Y2AsPSe8 [C2] / r2SCAN+D3(BJ) / bulk modulus: 37 GPa
Pd1 Pt1 S2 [Pmmm, No. 47] / r²SCAN / formation energy: -0.5 eV/atom
Mg2Mo3O8 [P63mc] / r²SCAN (remark: doubtful: the cells may differ in a second way, such as a distortion that only some of them made, so their differences needn't come from the stated change) / lattice constant a: 5.752 Å / lattice constant c: 10.34 Å / density: 5.207 g/cm³ / mean distance to the nearest neighbour: 1.970 Å [measured: a = 5.763, c = 9.877 Å (293 K, diffraction)]
Ag1 In1 Sr1 Zn2 [Imm2, No. 44] / WC / density of states within about 0.2 eV of the Fermi level: 0.527 states/eV per atom
S3 Se1 Te2 V3 [Cm, No. 8] / HSE06+D3(BJ) / magnetic moment: 0.3 μB/atom
Mg1 O2 Zn1 Zr6 [Fm-3m, No. 225] / HSE / density of states within about 0.4 eV of the Fermi level: 0.729 states/eV per atom / highest zone-centre vibration of the computed cell: 480.3 cm⁻¹
As1 Zr2 [I4/mmm, No. 139], at 16 GPa / SOGGA11 (remark: without LO-TO splitting) / highest zone-center phonon: 290 cm-1
PdAuSn4 [P4/mmm] / GGA-PBEsol / formation energy: -0.3 eV/atom
Au1 Sc1 Te2 [I-42d, No. 122] / r²SCAN / volume: 33 Å³/atom
Ni2 Pd1 Pt1 Si2 [P3m1, No. 156] / HSE / density of states within about 0.2 eV of the Fermi level: 0.279 states/eV per atom
Cu4 La1 Zn1 [F-43m, No. 216] / vdW-DF3-opt1 / volume: 15 Å³/atom
PtCu2Ga [P4/mmm] / r2SCAN-L / density of states within about 0.2 eV of the Fermi level: 0.419 states/eV per atom / mean Fermi velocity: 6.492 10⁵ m/s